Calculated properties

[r²SCAN] Al3InBP5 [No. 8]: mass per unit volume = 3.093 g cm⁻³, mean distance to the closest neighbouring atom = 2.235 Å, length of lattice vector a = 12.61 Å, cell parameter along the b axis = 3.765 Å, lattice parameter c = 9.332 Å, conventional-cell β = 118.8 degrees
[rev-vdW-DF2] TaMo2CrN4 [No. 156], point defect Ta_Cr^{0}, 32-site supercell (remark: doubtful: a missing or small moment may come from starting with too little spin, or none): DOS near EF (about ±0.4 eV) = 0.368 states/eV per atom
[PBE] MgCdZnO3 [No. 44], point defect Cu_Cd, 1-in-5 replacement: length of lattice vector a = 3.335 Å, cell parameter along the b axis = 3.342 Å, lattice parameter c = 14.42 Å, mean dopant-site bond length (CN = 4) = 2.021 Å, relative change in volume per atom = -2.452 %
[PET-OMAD-S+D3(BJ) (machine-learned potential)] aluminum antimonide [No. 216], (110)-oriented surface, film thickness 15.2 Å: surface energy γ = 0.86 J m-2
[PET-OMat-S (machine-learned potential)] CaBe2CS [No. 156], (11-20)-oriented surface, film thickness 6.9 Å: surface energy γ = 0.58 J m-2
[PET-OMAD-S (machine-learned potential)] CdAs [No. 61], (010)-oriented surface, film thickness 11.7 Å: surface energy γ = 0.51 J m-2
[PBEsol] CaZn2P2 [No. 2], +1.5% biaxial strain in the (10-10) plane: length of lattice vector a = 3.980 Å, cell parameter along the b axis = 3.980 Å, lattice parameter c = 6.836 Å
[PBEsol] Ga2AlAsSb2 [No. 44], (100)-oriented surface, film thickness 4.3 Å: calculated Eg = 0.77 eV
[EAM (force field)] hcp Co [P63/mmc]: volume = 11.1 Å³/atom; vs expt.: volume = 11.08 Å³/atom (diffraction)
[SCAN] BaSrRu2O6 [Imm2], N substituting for O (site 2 of 3), 16.7% N: DOS near EF (about ±0.4 eV) = 0.345 states/eV per atom, total spin moment ms of the cell = 0.001 μ_B, highest spin magnetic moment among all atomic sites = 0.000 μ_B
[PBE] InCu3O2 [R-3m], (0001) surface, 9.8 Å film: work function Φ = 4.55 eV
[r²SCAN] InGaS3 [C2/m], (001) surface, 14.0 Å film: ionization potential (IP) = 5.85 eV
[PBEsol] ordered Na0.25Li0.75GaS2 [No. 81]: mass per unit volume = 2.861 g cm⁻³, mean distance to the closest neighbouring atom = 2.350 Å, length of lattice vector a = 5.784 Å, lattice parameter c = 10.05 Å, mean Na–neighbor distance (4 nearest neighbors) = 2.628 Å, mean Li–neighbor distance (4 nearest neighbors) = 2.473 Å
[LDA] Hf5ZrNi3Pt3Ge6 [Pmm2] (remark: doubtful: it includes the strain energy of another functional's geometry): formation energy = -0.91 eV/atom
[r²SCAN] lutetium niobate [No. 141] (remark: doubtful): mean Nb–neighbor distance (4 nearest neighbors) = 1.842 Å
[PBE+D3(BJ)] NbWS3Te [No. 156], point defect Cl_S (site 2 of 3), 1-in-12 replacement: length of lattice vector a = 3.281 Å, lattice parameter c = 12.59 Å, mean dopant-site bond length (CN = 3) = 2.551 Å, relative change in volume per atom = 2.171 %
[MACE-MPA-0 (machine-learned potential)] In6Te3SeS2, 2D form: formation energy = -0.43 eV/atom
[PBE] IrNiSi2 [No. 31], (100)-oriented surface, film thickness 7.0 Å: DOS near EF (about ±0.2 eV) = 0.510 states/eV per atom
[WC] CuAgO [Cmme] (remark: doubtful: it includes the strain energy of another functional's geometry): alloy formation enthalpy from the Pn-3m parent compounds Cu2O and Ag2O = -30.78 meV/atom
[r²SCAN] Hf3Ge2 [No. 127], point defect N_i^{0}, 30-site supercell: maximum host-atom displacement Δr_max = 0.208 Å
[HSE06] ordered Mg0.5Zn0.5O [No. 156], (11-20)-oriented surface, film thickness 4.9 Å: E_vac − E_CBM = 2.91 eV
[r²SCAN] LaRhSi3 [No. 107], (100)-oriented surface, film thickness 6.4 Å: DOS near EF (about ±0.2 eV) = 0.389 states/eV per atom
[r²SCAN] chromium(III) chloride, 2D form: highest spin magnetic moment among all atomic sites = 2.784 μ_B
[SevenNet-0+D3(BJ) (machine-learned potential)] Na4SeSO8 [F222], Cl substituting for O (4-fold site), 1 in 16: energy of substitution = 1.07 eV
[r²SCAN] TaS4 [No. 124]: DOS near EF (about ±0.4 eV) = 0.219 states/eV per atom
[LDA] ordered In0.5Al0.5Sb [No. 115], point defect v_Al^{0}, 32-site supercell: calculated max. energy gap near EF = 0.381 eV, calculated HOMO-LUMO gap = 0.000 eV
[PBEsol] NbW2Si6 [No. 69]: length of lattice vector a = 4.558 Å, cell parameter along the b axis = 7.934 Å, lattice parameter c = 13.68 Å, mass per unit volume = 8.448 g cm⁻³, mean distance to the closest neighbouring atom = 2.621 Å, minimum distance between any two atoms = 2.615 Å
[PBE+D3(BJ)] ordered In0.5Ga0.5S0.5Se0.5 [No. 160], 2D form, layer count 1: cleavage energy Ecl = 0.31 J m-2
[HSE06@PBE] Ba3Zn3As2TeO14 [No. 150]: calculated Eg = 4.16 eV
[r²SCAN] KAgBr2 [No. 164], (10-10)-oriented surface, film thickness 7.3 Å: mean distance to the closest neighbouring atom = 2.925 Å, vertical distance between the film's topmost and bottommost nuclei = 5.717 Å, minimum distance between any two atoms = 2.813 Å
[LDA] Mn2V2O7 [C2/m]: length of lattice vector a = 6.139 Å, cell parameter along the b axis = 8.501 Å, lattice parameter c = 4.960 Å, mass per unit volume = 4.234 g cm⁻³, mean distance to the closest neighbouring atom = 1.781 Å, conventional-cell β = 101.2 degrees; vs expt.: a = 6.713, b = 8.725, c = 4.969 Å (beta, monoclinic, diffraction, on the paper's own axes), density = 3.79 g/cm³ (thortveitite type, pycnometry)
[revPBE] FeCo2 [No. 164]: net magnetic moment μ = 1.90 Bohr magnetons per atom